We ran PBEsol on trigonal Mo2 W1 (P-3m1) (remark: without LO-TO splitting) and found that its highest optical phonon frequency at Γ is 241 cm⁻¹. We ran PBEsol on antifluorite Li2Te (P = 0.5 GPa) and found that its orientationally averaged effective hole mass (harmonic average) is 0.443 m₀. We ran PBEsol on tetragonal Ge1 Sb1 Sc1 Se4 (I-4m2) and found that its mass density is 5.456 g/cm³, its mean distance to the closest neighbouring atom is 2.724 Å, its lattice parameter a is 5.552 Å, its unit cell dimension c is 10.97 Å and its average distance from the Sc site to its 6 nearest neighbors is 2.736 Å. We ran PBEsol on tetragonal La1 Nb1 O6 Pb2 (P4/mmm) and found that its V/N is 16 Å³ per atom. We ran PET-OMat-S (machine-learned potential) on HfWO5 (Pmm2) and found that its min. optical phonon freq. at Γ (imag. as negative) is -138.2 cm⁻¹. We ran r2SCAN on HfZrSi2 (P4/mmm) and found that its formation energy per atom is -0.7 eV/atom. When rhombohedral C3 Ge4 Si3 (R3m) is calculated with GFN1-xTB (tight binding), the V/N is 17 Å³ per atom. We ran PBE on hexagonal Cu1 N4 Sc2 Sn1 (P-6m2) and found that its formation energy per atom is -0.5 eV/atom. When Hf2Zr3O10 (C2/m) is calculated with PBE, the lattice parameter a is 11.96 Å, the b-axis length is 3.606 Å, the unit cell dimension c is 8.833 Å, the mass density is 7.918 g/cm³, the mean distance to the closest neighbouring atom is 2.199 Å and the lattice angle β of the conventional cell is 119.5 deg. When cubic Ga1 Sb1 (Pm-3m) is calculated with PW91, the theoretical band-gap energy is 0.0 eV. In the lab, Ga1 Sb1 (zinc blende, F-43m) shows a band gap of 0.73 eV (300 K, direct). When wurtzite InAs is calculated with GFN1-xTB (tight binding), the V/N is 28 Å³ per atom. In experiments on InAs (F-43m), the volume is 27.79 Å³/atom (diffraction). We ran PBE on rhombohedral Al1 O3 Sc1 (R32) (-1.2% axial strain in the [0001] direction) and found that its strain energy is 1.266 meV/atom and its uniaxial stress (tension positive) is -3.083 GPa. When trigonal Hf1 O6 Sn1 Zr1 (P3m1) is calculated with SevenNet-0 (machine-learned potential), the V/N is 11 Å³ per atom. When monoclinic Ge1 Pd3 Sn1 Zn3 (Pm) is calculated with PET-OMat-S (machine-learned potential), the arithmetic mean of the Voigt and Reuss shear moduli is 18.71 GPa, the VRH Young's modulus is 52.86 GPa, the VRH Poisson's ratio is 0.413, the polycrystalline P-wave velocity is 3.715 km s⁻¹, the transverse elastic wave velocity in the polycrystal is 1.433 km s⁻¹ and the Debye characteristic temperature from elastic data is 191.6 K. When Ca2NBr (R-3m) (+1.5% biaxial strain in the (0001) plane) is calculated with LDA, the strain energy is 4.185 meV/atom and the avg. in-plane stress (+ = tension) is 2.271 GPa. We ran PW91 on rock-salt TiN (Fm-3m) (+2% uniaxial strain along [001]) and found that its V/N is 10 Å³ per atom. In experiments on unstrained TiN (Fm-3m), the volume is 9.51 Å³/atom (diffraction). We ran rVV10 on orthorhombic Ta3 W2 (Fmmm) (in the unit cell of W2Mo3) and found that its density of states N(E) averaged over approximately EF ± 0.2 eV is 0.743 states/eV per atom. When rhombohedral Al1 In1 O3 (R3c) ((10-10) plane strained biaxially by +1%, remaining dimensions unchanged) is calculated with PBE (remark: doubtful), the orientationally averaged effective hole mass (harmonic average) is 2.597 m₀. We ran r2SCAN on monoclinic Ge1 N4 Sn2 (P21/m) and found that its lattice parameter a is 8.546 Å, its b-axis length is 3.312 Å, its unit cell dimension c is 8.614 Å, its mass density is 5.708 g/cm³, its mean distance to the closest neighbouring atom is 1.922 Å and its lattice angle β of the conventional cell is 119.1 deg. We ran CHGNet 0.3.0 (machine-learned potential) on monoclinic B3 Co4 (C2/c) (P = 2.5 GPa) and found that its V/N is 8 Å³ per atom. When hexagonal Cs1 K2 (P63/mmc) ((0001) plane strained biaxially by -1%) is calculated with LDA (remark: doubtful), the strain energy is 0.957 meV/atom. We ran PBEsol on hexagonal Br2 Mg1 (P63/mmc) and found that its arithmetic mean of the Voigt and Reuss shear moduli is 7.75 GPa, its VRH Young's modulus is 21.41 GPa, its C11 is 32.16 GPa, its C12 is 30.42 GPa and its C13 is 12.02 GPa. We ran PBEsol on B2 CuSc and found that its V/N is 16 Å³ per atom. Experimentally, CuSc (Pm-3m) has a volume of 17.26 Å³/atom (diffraction). We ran LDA on Zn5S3Se2 (R3m) (+3% biaxial strain in the (10-10) plane, other dimensions held) and found that its strain energy is 18.47 meV/atom and its avg. in-plane stress (+ = tension) is 4.876 GPa.